{"formula": "Tl2WO4", "sg": "I-42m", "xc": "HSE06", "formation energy [eV per atom]": -1.57, "expt.": "Tl2WO4 (phase not stated): formation enthalpy = -1159 kJ/mol (298 K)"}
{"formula": "HfIr3", "sg": "Pm-3m", "case": "external pressure of 2 GPa", "xc": "r2SCAN", "lowest optical phonon frequency at Γ (imaginary shown as negative) [cm^-1]": 134.0}
{"formula": "AlCdIrRh", "sg": "F-43m", "xc": "HSE06", "calculated bandgap energy [eV]": 0.00}
{"formula": "RhSn2", "sg": "Fm-3m", "xc": "PET-MAD-S 1.6 (machine-learned potential)", "G_Hill [GPa]": 32.50, "modulus of elasticity (Hill average) [GPa]": 87.82, "C11 [GPa]": 143.7, "C12 [GPa]": 75.54, "C44 [GPa]": 31.48, "Poisson's ratio from the Hill-averaged bulk and shear moduli": 0.351}
{"formula": "Cu3Au-type CdPt3", "case": "keeping the Pt3Ag lattice", "xc": "SCAN", "electronic density of states near the Fermi level (within about 0.2 eV) [states/eV per atom]": 0.874}
{"formula": "barium zincate", "sg": "Cmcm", "xc": "r2SCAN", "average volume per atom [Å³ per atom]": 15.5, "expt.": "BaZnO2 (P3121): volume = 17.00 Å³/atom (diffraction)"}
{"formula": "Zr4TiIn", "sg": "P4/mmm", "xc": "HSE06", "average volume per atom [Å³ per atom]": 22.1}
{"formula": "ordered BaSe0.5S2.5", "sg": "C2", "xc": "PBEsol", "electron effective mass m* [m_e]": 0.68}
{"formula": "Cd2MgSSe3Zn", "sg": "Pm", "xc": "r2SCAN", "formation energy [eV per atom]": -0.95}
{"formula": "I5In2Tl3", "sg": "C2/m", "xc": "HSE06", "formation energy [eV per atom]": -0.71}
{"formula": "NiB", "sg": "Cmcm", "case": "+4.5% shear strain between [010] and [100]", "xc": "PBEsol+DMFT", "long-time d-shell moment in the paramagnet (maximum over sites) [Bohr magnetons]": 0.032, "max. instantaneous d moment [Bohr magnetons]": 1.054, "ratio of the quasiparticle effective mass to the band mass": 1.167}
{"formula": "BiSAt", "sg": "P21/m", "case": "+4.5% uniaxial strain along [100], other dimensions held", "xc": "LDA", "lowest optical phonon frequency at Γ (imaginary shown as negative) [cm^-1]": 34.02}
{"formula": "tetra-auricupride (AuCu)", "case": "uniaxial [001] strain of -2.4%", "xc": "revTPSS", "remark": "doubtful", "⟨v_F⟩ [10⁵ m/s]": 9.540}
{"formula": "ordered Ga0.4Al0.6As", "sg": "Cm", "xc": "SevenNet-0 (machine-learned potential)", "θ_D^el [K]": 314.7}
{"formula": "AlAs4B3", "sg": "R3m", "xc": "GFN1-xTB (tight binding)", "remark": "without LO-TO splitting", "highest Γ-point phonon frequency [cm^-1]": 674}
{"formula": "Co2P2Y", "sg": "I4/mmm", "xc": "OFR2", "formation energy [eV per atom]": -1.06}
{"formula": "NaClF6", "sg": "R-3", "xc": "LDA", "remark": "doubtful: it relaxed to a cell whose proportions differ from the given one's by over 8%", "formation energy [eV per atom]": -1.51}
{"formula": "CdCu2S4Ti", "sg": "I-42m", "xc": "PBEsol", "electron effective mass m* [m_e]": 0.82}
{"formula": "CsKLi2Sn2S4", "sg": "Cm", "xc": "r2SCAN", "average volume per atom [Å³ per atom]": 28.1}
{"formula": "cesium telluride", "sg": "Fm-3m", "xc": "PBEsol", "average volume per atom [Å³ per atom]": 56.8}
{"formula": "CdHgMg2S2Se2", "sg": "Pmm2", "case": "-1.5% (010) biaxial strain", "xc": "PET-MAD-S 1.6 (machine-learned potential)", "strain energy per atom [meV atom⁻¹]": 2.947, "average in-plane stress (tensile positive) [GPa]": -1.190}
{"formula": "A15 AsV3", "sg": "Pm-3n", "xc": "PBEsol", "formation energy [eV per atom]": -0.52}
{"formula": "Cs2AgRhF6", "sg": "Fm-3m", "xc": "PBEsol", "remark": "doubtful", "ε_∞ (isotropic average)": 3.583, "mean long-wavelength refractive index": 1.893}
{"formula": "silicon-III", "case": "external pressure of 4.5 GPa", "xc": "PET-MAD-S 1.6 (machine-learned potential)", "remark": "metallic, and in good metals electrons carry most of the heat; the lattice part leaves out scattering by electrons, so may be too high", "mean κ_lat (T = 300 K) [W/m-K]": 30.12, "average lattice thermal conductivity of the isotopically pure crystal at room temperature [W/m-K]": 30.91, "expt.": "Si (Ia-3) at ambient pressure: thermal conductivity = 20 W/(m K) (polycrystal, 300 K, measured total)"}
{"formula": "TaPd2Zn", "sg": "Fmmm", "xc": "r2SCAN", "average volume per atom [Å³ per atom]": 15.0}
{"formula": "SnTiSe2Te2", "sg": "P2/m", "xc": "rVV10", "calculated bandgap energy [eV]": 0.00}
{"formula": "VW2", "sg": "P-3m1", "xc": "AM05", "calculated bandgap energy [eV]": 0.00}
{"formula": "Cl3NaZn", "sg": "Cmc21", "xc": "rVV10", "bulk elastic modulus [GPa]": 19}
{"formula": "SnGeC", "sg": "F222", "xc": "r2SCAN", "remark": "doubtful: the cell and its end members may not have kept one structure", "formation energy referenced to the I-4m2 phases of Ge2C and Sn2C [meV atom⁻¹]": 106.5}
{"formula": "GaIn5P4Sb2", "sg": "C222", "case": "uniaxial [010] strain of -0.5%", "xc": "PBEsol", "lowest optical phonon frequency at Γ (imaginary shown as negative) [cm^-1]": 42.31}
{"formula": "SSc4Se4Te", "sg": "C2/m", "xc": "r2SCAN", "mass per unit volume [g/cm3]": 4.333, "avg. NN distance r_NN [angstrom]": 2.675, "a-axis length [angstrom]": 6.630, "lattice constant b [angstrom]": 12.04, "lattice constant c [angstrom]": 6.635, "lattice parameter β (conventional cell) [°]": 108.4}
{"formula": "NbPt2", "sg": "P6/mmm", "case": "external pressure of 12 GPa", "xc": "optB88-vdW", "remark": "without LO-TO splitting", "highest Γ-point phonon frequency [cm^-1]": 201}